{"compound": "UNi4In", "space_group": "F-43m", "method": "r2SCAN", "remark": "doubtful", "volume [Å³/atom]": 14.3}
{"compound": "Co2Cu4AgNi", "space_group": "Pmm2", "method": "EAM (force field)", "volume [Å³/atom]": 12.4}
{"compound": "Sc2Si4O11", "space_group": "P-1", "method": "SevenNet-l3i5+D3(BJ) (machine-learned potential)", "volume [Å³/atom]": 14.6}
{"compound": "CrCo8", "space_group": "I4/mmm", "method": "MEAM (force field)", "volume [Å³/atom]": 11.1}
{"compound": "La2Pt2In", "space_group": "P4/mbm", "method": "SevenNet-0 (machine-learned potential)", "volume [Å³/atom]": 25.1}
{"compound": "Mg2Zr2CoPdIn2", "space_group": "P-4m2", "method": "PBEsol", "volume [Å³/atom]": 18.2}
{"compound": "Cd3HgZn3S7", "space_group": "R3m", "method": "r2SCAN", "volume [Å³/atom]": 22.9}
{"compound": "Sn3Ge2Si7", "space_group": "P3m1", "system": "-2% biaxial strain in the (11-20) plane", "method": "r²SCAN+SOC", "volume [Å³/atom]": 23.3}
{"compound": "WAg12", "space_group": "Im-3", "method": "SevenNet-l3i5 (machine-learned potential)", "volume [Å³/atom]": 19.0}
{"compound": "Cd3CaO4", "space_group": "Cmmm", "system": "+0.5% biaxial strain in the (001) plane", "method": "optB88-vdW", "volume [Å³/atom]": 13.7}
{"compound": "Al2TeSe", "space_group": "P3m1", "method": "rev-vdW-DF2", "volume [Å³/atom]": 28.1}
{"compound": "Cd5Zn2S6Se", "space_group": "R3m", "system": "-3% uniaxial strain along [0001]", "method": "r2SCAN", "volume [Å³/atom]": 23.9}
{"compound": "CV2", "space_group": "P-3m1", "method": "PET-OMAD-S (machine-learned potential)", "volume [Å³/atom]": 10.6, "lab value": "CV2 (Pbcn): volume = 10.99 Å³/atom (diffraction)"}
{"compound": "HP1-SiS2", "space_group": "P21/c", "system": "-2.4% uniaxial strain along [001]", "method": "r²SCAN+D3(BJ)", "volume [Å³/atom]": 22.5, "lab value": "unstrained SiS2 (I-42d): volume = 21.34 Å³/atom (diffraction)"}
{"compound": "Hf2Ir2CoNiAl2", "space_group": "P-4m2", "system": "-1% uniaxial strain along [100]", "method": "SevenNet-l3i5 (machine-learned potential)", "volume [Å³/atom]": 15.1}
{"compound": "SrMn2N3", "space_group": "Cmcm", "system": "-1.5% biaxial strain in the (010) plane", "method": "r2SCAN", "volume [Å³/atom]": 13.6}